Simulation summary

crystal, symmetry, system, method, V/N [A^3/atom], experiment
YInO3, "Pnma, #62", under 6 GPa, r²SCAN+D3(BJ)-ATM, 12.4, YInO3 (P63cm) at ambient pressure: volume 13.86 Å³/atom (diffraction)
LiBa2AgP2, "P-6m2, #187", -, vdW-DF-cx, 25.5, -